DFT results

Crystal & Space group & System & experiment & Functional & Remark & ω_max(Γ) [1/cm] \\
\hline
InGa4AlN6 & Cm & - & - & GFN1-xTB (tight binding) & without LO-TO splitting & 504 \\
ordered Ga0.5Sc0.5N & P3m1 & fixed GaAlN2 cell & - & MACE-MPA-0 (machine-learned potential) & without LO-TO splitting & 702 \\
TaNbSe5 & P2/m & - & - & SevenNet-l3i5 (machine-learned potential) & without LO-TO splitting & 258 \\
Pt3Hg & Pm-3m & - & - & DFT-r2SCAN & without LO-TO splitting & 169 \\
Sc2LaAlO6 & R3 & - & - & SevenNet-0 (machine-learned potential) & without LO-TO splitting & 673 \\
ordered Cd0.25Zn0.75O & P3m1 & - & - & DFT-r2SCAN & without LO-TO splitting & 579 \\
NaCl-type silver chloride & - & - & highest zone-centre phonon = 119 cm⁻¹ (25 K, far-infrared reflection) & GFN1-xTB (tight binding) & without LO-TO splitting & 126 \\
In2Ga3AlN6 & Cm & - & - & PET-OMat-S (machine-learned potential) & without LO-TO splitting & 692 \\
BaFe2SnO6 & R32 & - & - & PET-OMat-S (machine-learned potential) & without LO-TO splitting & 693 \\
Al2NP & R3m & under uniaxial strain of +1% in the [11-20] direction, other dimensions fixed & - & PBE+D3(BJ) & without LO-TO splitting & 644 \\
ScZnAlO4 & R3m & biaxial ε∥ = -3%, (0001) plane & - & MACE-MPA-0 (machine-learned potential) & without LO-TO splitting & 681 \\
cubic diamond (carbon) & - & biaxial ε∥ = -1.5%, (001) plane & unstrained C (diamond, Fd-3m): highest zone-centre phonon = 1332 cm⁻¹ (single crystal, Raman) & DFT-PBE & without LO-TO splitting & 1329 \\
nickel selenide & - & free-standing 2D crystal, strained +2% along both in-plane axes & - & DFT-PBEsol & without LO-TO splitting & 265 \\
anatase (titanium dioxide) & - & - & highest zone-centre phonon = 639 cm⁻¹ (anatase, powder, Raman) & revPBE & without LO-TO splitting & 595 \\
CaCdO2 & P4/mmm & - & - & DFT-PBE & doubtful; without LO-TO splitting & 560 \\
In3NP2 & P3m1 & - & - & DFT-r2SCAN & without LO-TO splitting & 502 \\
tetragonal cesium superoxide & I4/mmm & 4 GPa & CsO2 (I4/mmm) at ambient pressure: highest zone-centre phonon = 1134 cm⁻¹ (powder, 295 K, Raman) & DFT-PBEsol & without LO-TO splitting & 1202 \\
SrZrRu6Si4 & P6/mmm & - & - & SevenNet-0 (machine-learned potential) & without LO-TO splitting & 461 \\
rocksalt strontium telluride & - & biaxial ε∥ = +0.8%, (001) plane & - & MACE-MPA-0 (machine-learned potential) & without LO-TO splitting & 112 \\
InAlSbAs & R3m & - & - & PET-MAD-S 1.6+D3(BJ) (machine-learned potential) & without LO-TO splitting & 354 \\
TiPt2NiSi4 & Pm & - & - & PET-OMat-S (machine-learned potential) & without LO-TO splitting & 401 \\
Y2PbZrO6 & R32 & - & - & MACE-MPA-0 (machine-learned potential) & without LO-TO splitting & 623 \\
Nb6AlSiC4 & P-6m2 & - & - & DFT-PBEsol & without LO-TO splitting & 674 \\
Sn4Ge3Si5 & Cm & - & - & SevenNet-l3i5 (machine-learned potential) & without LO-TO splitting & 389 \\
Ga2AlAs3 & P3m1 & +1% uniaxial strain parallel to [11-20] & - & DFT-PBEsol & without LO-TO splitting & 362 \\
TiSi2 & Fm-3m & - & - & AM05 & without LO-TO splitting & 315 \\
molybdenum phosphide & P-6m2 & - & highest zone-centre phonon = 409 cm⁻¹ (single crystal, Raman at room temperature) & SevenNet-l3i5 (machine-learned potential) & without LO-TO splitting & 370 \\
2H-SiC & P63mc & +2% biaxial strain in the (11-20) plane, other dimensions held & unstrained SiC (3C (zinc blende), F-43m): highest zone-centre phonon = 797.5 cm⁻¹ (292 K, FTIR reflectance) & MACE-MPA-0 (machine-learned potential) & without LO-TO splitting & 788 \\
titanium monosilicide & Cmmm & - & - & DFT-PBEsol & without LO-TO splitting & 363 \\
Sc3Y2AlN6 & C2/m & - & - & PET-MAD-S 1.6 (machine-learned potential) & without LO-TO splitting & 652 \\
TiWAl6 & P4/mmm & (001) plane strained biaxially by -2.4%, remaining dimensions unchanged & - & DFT-PBE & without LO-TO splitting & 402 \\
ordered CuTe0.5Se0.5 & P-6m2 & - & - & MACE-MPA-0 (machine-learned potential) & without LO-TO splitting & 238 \\